First-principles data

SrCaSi in Pnma | HSE06@PBE | theoretical min. direct gap 0.851 eV
ZnSiO3 in Ibam | LDA (remark: doubtful: it includes the strain energy of another functional's geometry) | ΔH_f -2.55 eV/atom [experiment: ZnSiO3 (phase not stated): formation enthalpy = -1260 kJ/mol (298 K)]
WMoSe₄ in Pmma | HSE | theoretical min. direct gap 1.614 eV [experiment: WMoSe4 (alloy, P63/mmc): smallest direct gap = 1.56 eV (optical absorption at room temperature)]
In₂AlP₂As (112̄0) surface in P3m1, 8.3 Å slab | PBEsol+D3 | ionization energy 5.27 eV
Al₃InN₄ (010) surface in Cm, 6.4 Å slab | HSE | ionization energy 6.27 eV
SnGeSe4 in P2/m | LDA (remark: doubtful) | electronic density of states near the Fermi level (within about 0.2 eV) 0.180 states/eV per atom
tetragonal InTe (100) surface, 12.9 Å slab | r²SCAN | electron affinity χ 4.58 eV
NiAlO3 in R-3 | PET-OMat-S (machine-learned potential) | c11 289.6 GPa | c12 155.4 GPa | c13 105.9 GPa | c33 277.9 GPa | c44 24.41 GPa | maximum phonon frequency at Γ (simulation cell) 639.0 cm-1
ScGeBiTe₄ in R3m, Ga_Sc defect, substituted fraction x = 1/4 | r²SCAN+rVV10 | cell length a 4.250 Å | lattice constant c 41.98 Å | average nearest-neighbor distance at the 6-coordinate dopant site 3.254 Å | per-atom volume change ΔV/V_0 1.962 %
Cd3S2Se in P-3m1, (11-20) surface, 7.7 Å film | LDA | electron affinity χ 5.23 eV
HfNbZrTiO₈ in I4̄ | MACE-MPA-0 (machine-learned potential) | ΔH_f -3.23 eV/atom
Sn₃Ge₃Si₄ in Cm | GGA-PBE | mean atomic volume 25.9 Å3/atom